When GeI4Pd (No. 140) is calculated with rev-vdW-DF2, the density is 5.82 g/cm³ and the energy above competing phases is 166 meV/atom.
When GdRhC6 (P6/mmm) is calculated with r²SCAN (remark: the magnetic order is undecided), the largest atomic moment is 7.03 μB, the magnetisation is 0.88 T, the size of the spin polarisation at Fermi level is 9 % and the lead of parallel spins over the best other order is 1 meV per magnetic atom.
We ran r²SCAN on FeMnS4Tl3 (No. 1) and found that its volume is 26.9 Å³ per atom.
When BC3Li (No. 69) is calculated with r²SCAN, the density is 2.07 g/cm³, the energy above competing phases is 47 meV/atom, the cohesive energy is 6.34 eV/atom and the states at Fermi level is 0.022 per eV per atom.
When bismuth selenide (No. 12) is calculated with HSE, the theoretical least direct gap is 0.96 eV. In experiments on Bi2Se3 (tetradymite, R-3m), the band gap is 0.27 eV (298 K).
We ran r²SCAN on Mg2Rh (I4/mmm) and found that its volume is 16.9 Å³ per atom.
We ran r²SCAN on Na5LiSbP (P-6m2) and found that its density is 2.34 g/cm³, its energy above competing phases is 26 meV/atom and its cohesive energy is 2.16 eV/atom.
We ran r2SCAN+U+rVV10 on manganese(III) hydroxide (No. 19) and found that its formation energy is -1.43 eV per atom. When Mn(OH)3 (phase not stated) is measured, the formation enthalpy is -212 kcal/mol (298 K, precipitated).
When Ba3BiCsPb (No. 26) is calculated with r2SCAN+rVV10, the bulk modulus is 17 GPa.
When SrCa(CO3)2 (R-3) is calculated with r²SCAN, the shear modulus is 27 GPa and the Young's modulus is 72 GPa.
When hexagonal BaAl2O4 (P63) is calculated with HSE, the magnetic moment is 0.00 μB per atom.
We ran r²SCAN on Fe3RhY2 (No. 166) and found that its volume is 17.2 Å³ per atom.
We ran r2SCAN+rVV10 on Co3P2Ru (No. 31) and found that its volume is 11.1 Å³ per atom.
When Ag4K2S3 (No. 12) is calculated with r²SCAN, the magnetic moment is 0.00 μB per atom.
When FeLiN2Sr2 (No. 136) is calculated with r²SCAN, the volume is 18.2 Å³ per atom.
When bismuth tantalate (No. 13) is calculated with r²SCAN, the volume is 13.3 Å³ per atom. When BiTaO4 (Pnna) is measured, the volume is 13.72 Å³/atom (diffraction).